formula  symmetry  case  expt.  method  remark  result
PtSTe  P-3m1, trigonal  -  -  r2SCAN+D3(BJ)-ATM  -  electronic density of states near the Fermi level (within about 0.4 eV) 0.393 states/eV per atom
Cd2HgSe2S  P3m1, trigonal  -  -  PBEsol  doubtful: the k-mesh, or the interpolation on it, may be too coarse  transverse wave speed c_T in a polycrystalline solid 1.509 km s⁻¹; Θ_D (elastic) 168.6 K
TiMoS4  Pm, monoclinic  two-dimensional structure, 1-layer slab  -  LDA  -  enthalpy of formation -1.12 eV atom⁻¹
CsRbHfF6  P3m1, trigonal  -  -  r2SCAN  -  theoretical bandgap 7.96 eV
InGaAlBSb4  Cm, monoclinic  Ge-for-Ga substitution, site fraction 1/4  -  r2SCAN  -  ΔE_sub 0.93 eV
GdLi  Pm-3m, cubic  (110) surface, 5.2-Å-thick slab  -  PBEsol  -  largest on-site spin moment 6.938 Bohr magnetons
B3 aluminium phosphide  -  (110) surface, 17.5-Å-thick slab  -  PBE  -  conduction band minimum below the vacuum level 4.52 eV
InGaS3  Cm, monoclinic  -  -  PET-OMAD-S (machine-learned potential)  -  enthalpy of formation -0.57 eV atom⁻¹
Ga3P2As  Cm, monoclinic  (010) surface, 5.8-Å-thick slab  -  LDA  -  conduction band minimum below the vacuum level 5.20 eV
AgInTe2  R3m  (11-20) surface, 7.0 Å film  -  PBE  -  specific surface energy 0.20 J/m^2
boron monophosphide (BP)  P6_3/mmc, hexagonal  two-dimensional structure, 2 layers thick  -  rVV10  -  cleavage energy E_cl 0.38 J/m^2
Pd6Si2Ge  P-6, hexagonal  -  -  RPBE  doubtful: it includes the strain energy of another functional's geometry  enthalpy of mixing ΔH_mix from the P-62m end members Pd2Ge and Pd2Si -16.60 meV/atom
MoSeTe  R3m, rhombohedral  two-dimensional structure, 4 layers thick  -  PBE+D3(BJ)  doubtful  work function 5.31 eV
copper indium ditelluride (CuInTe2)  I-42d, tetragonal  (110) surface, 6.5-Å-thick slab  bulk CuInTe2 (I-42d): band gap 1.06 eV  LDA  -  theoretical smallest valence-to-conduction band gap at the same k-point 0.678 eV
WOSe  P-6m2, hexagonal  -  -  rev-vdW-DF2  -  enthalpy of formation -1.09 eV atom⁻¹
Al2NP  P3m1, trigonal  -  -  PBE  -  lattice constant a 3.493 angstrom; lattice parameter c 5.800 angstrom; density ρ 2.682 g/cc; average nearest-neighbour interatomic distance 2.041 angstrom; closest atom–atom distance 1.914 angstrom
vanadium tribromide (VBr3)  -  two-dimensional structure  -  HSE06  -  magnetic moment 0.50 μ_B/atom
Ge2NBr  Pmn2_1, orthorhombic  -  -  PBE0@PBE  -  theoretical bandgap 2.03 eV
zinc-blende indium(III) antimonide  F-43m, cubic  -  volume 33.85 Å³/atom (diffraction)  PBE  -  average volume per atom 36.5 Å3/atom
In3Al2As2Sb3  Imm2, orthorhombic  (100) surface, 8.9-Å-thick slab  -  PBE  -  ionization potential (IP) 4.65 eV
In2SeS  Cm  sheet, 2 layers  -  r2SCAN+rVV10  doubtful  ionization potential (IP) 6.07 eV
fcc palladium  -  (111) surface, 4.5-Å-thick slab  -  PBEsol  doubtful  electronic density of states near the Fermi level (within about 0.2 eV) 2.313 states/eV per atom
zinc tungsten oxide (ZnWO4)  P2/c, monoclinic  -  formation enthalpy -1231 kJ/mol (298 K, Kubaschewski's thermochemical tables)  MS2  doubtful: it includes the strain energy of another functional's geometry  enthalpy of formation -1.98 eV atom⁻¹
bismuth oxyselenide (Bi2O2Se)  I4/mmm, tetragonal  neutral Bi vacancy, vs. pure elements, 25 atoms/cell  -  PBE  doubtful: it includes the strain energy of another functional's geometry  E_f 4.02 eV
Sc2GaAlO6  R3, rhombohedral  neutral Li interstitial defect, supercell size: 40 atoms  -  LDA  -  max. displacement of host atoms 0.240 angstrom
SnGeSSe  P2_1/m, monoclinic  -  -  LDA  -  direction-averaged hole mass m_h (harmonic mean) 0.274 m₀
Zr4PtZn  C2/m, monoclinic  -  -  MACE-MPA-0 (machine-learned potential)  -  Hill-averaged shear modulus G_H 50.52 GPa; VRH Young's modulus 134.3 GPa
GeSiN2O  Cm, monoclinic  -  -  PBEsol  -  average volume per atom 12.8 Å3/atom
gallium monosulfide (GaS)  -  two-dimensional structure  -  PBE  -  ionization potential (IP) 6.27 eV
t-barium tin tetrafluoride  -  Sb-for-Sn substitution, site fraction 1/4  -  PBE+D3  -  theoretical widest DOS gap near the Fermi level E_F 2.880 eV; theoretical electronic gap between occupied and empty levels 0.000 eV
A15 V3Ir  -  -  -  LDA  -  electronic density of states near the Fermi level (within about 0.4 eV) 0.852 states/eV per atom
GaAlB2N4  Cm, monoclinic  In-for-Ga substitution, site fraction 1/4  -  PBEsol  -  ΔE_sub 3.04 eV